DFT results

As measured, HfB2 (AlB2 type, P6/mmm) at ambient pressure has a density of 11.2 g/cm³ (X-ray density). As measured, HfB2 (P6/mmm) at ambient pressure has a = 3.14, c = 3.48 Å (powder). According to GGA-PBEsol, AlB2-type hafnium diboride (at 2.5 GPa) has a unit-cell edge length a of 3.119 Å, a c of 3.442 Å, a ρ of 11.46 g/cm³, a mean nearest-neighbor separation of 2.031 Å, a shortest bond length from B to its first coordination sphere of 1.801 Å and a largest B–ligand distance in the first coordination shell of 1.801 Å.

In the lab, unstrained SiC (4-layer polytype, P63mc) shows a density of 3.2 g/cm³ (ceramic, sintered, mixed 4H/6H, powder with 1.69 wt% O). At the GGA-PBEsol level, trigonal silicon carbide (SiC) [No. 156] (-2% uniaxial strain along [1-100]) shows a unit-cell edge length a of 3.041 Å, a c of 7.849 Å, a ρ of 3.140 g/cm³, a mean nearest-neighbor separation of 1.785 Å, a shortest bond length from Si to its first coordination sphere of 1.872 Å and a largest Si–ligand distance in the first coordination shell of 1.896 Å.

In experiments on unstrained MgGeN2 (Pna21), the density is 4.41 g/cm³ (X-ray density, X-ray powder diffraction). According to GGA-PBEsol, trigonal magnesium germanium nitride (MgGeN2) [No. 156] (+1.5% biaxial strain in the (0001) plane) has a unit-cell edge length a of 3.257 Å, a c of 5.330 Å, a ρ of 4.237 g/cm³, a mean nearest-neighbor separation of 1.887 Å, a shortest bond length from Mg to its first coordination sphere of 2.003 Å and a largest Mg–ligand distance in the first coordination shell of 2.151 Å.

Experimentally, YB2 (AlB2 type, P6/mmm) at ambient pressure has a density of 5.05 g/cm³ (calculated from lattice parameters). Experimentally, YB2 (hexagonal, P6/mmm) at ambient pressure has a = 3.298, c = 3.843 Å. At the GGA-PBEsol level, AlB2-type yttrium diboride (at 4 GPa) shows a unit-cell edge length a of 3.249 Å, a c of 3.794 Å, a ρ of 5.292 g/cm³, a mean nearest-neighbor separation of 2.140 Å, a shortest bond length from B to its first coordination sphere of 1.876 Å and a largest B–ligand distance in the first coordination shell of 1.876 Å.